compound & symmetry & system & expt. & method & remark & result \\
\hline
Pt₃Sc₃Mg₂ & P6₃/mcm, No. 193 & Co at the Pt position, 1 in every 12 substituted & - & DFT-PBEsol & - & ΔE_sub 2.30 eV \\
NbRuP & Pnma & (010) surface, 3.7 Å film & - & r2SCAN+SOC & - & calculated energy gap 0.00 eV \\
VCu₃Se₃S & R3m, No. 160 & - & - & DFT-HSE06 & - & calculated energy gap 1.85 eV \\
NiCaPN & P4/nmm, No. 129 & (100) facet, film thickness 10.9 Å & - & WC & - & vacuum work function 3.31 eV \\
Cd₂RaSb₂ & P3̄m1, No. 164 & (112̄0) facet, film thickness 12.0 Å & - & HISS+SOC & - & calculated energy gap 0.95 eV \\
Ru₂VNb & P4/mmm, No. 123 & - & - & BLYP & - & DOS within ~0.4 eV of EF 0.915 states/eV per atom \\
Pd₃Se₂ & Cmcm, No. 63 & (100) facet, film thickness 3.6 Å & - & DFT-r2SCAN & - & mean nearest-neighbour (NN) spacing 2.392 angstrom; film thickness measured between the outermost atomic centers 4.362 angstrom; min. internuclear distance 2.374 angstrom \\
Sn₂PdAg₃Cu₂ & Pm, No. 6 & - & - & BLYP & - & DOS within ~0.4 eV of EF 0.314 states/eV per atom \\
Pd₂Nb₅ & I4/mmm, No. 139 & - & - & DFT-PBEsol & - & bulk modulus K 195 GPa \\
HfSc₂BaO₆ & Pmc2₁, No. 26 & - & - & MACE-MPA-0 (machine-learned potential) & - & bulk modulus K 146 GPa \\
Ni7Zn3 & C2/m & (010) surface, 3.6 Å film & - & HISS & doubtful: it includes the strain energy of another functional's geometry & surface energy 1.25 J/m2 \\
Y₃La₂SbO₈I₂ & I4mm, No. 107 & - & - & SevenNet-l3i5 (machine-learned potential) & - & E_f -2.86 eV/atom \\
rock salt InN & - & - & bulk modulus 170 GPa & DFT-HSE06 & - & bulk modulus K 193 GPa \\
CrTi3C2N2 & P4mm & - & - & PBEsol+DMFT & - & largest screened d-shell local moment in the paramagnetic phase 2.266 μ_B; max. d-shell μ_inst 2.701 μ_B \\
PdCeSb & P6₃/mmc, No. 194 & (112̄0) facet, film thickness 4.6 Å & - & r2SCAN+SOC & - & electron affinity 3.98 eV \\
CdCu₂SiS₃Se & Cm, No. 8 & - & - & DFT-PBEsol & - & lowest q = 0 optical phonon frequency ν_opt (minus sign if imaginary) 53.77 cm-1 \\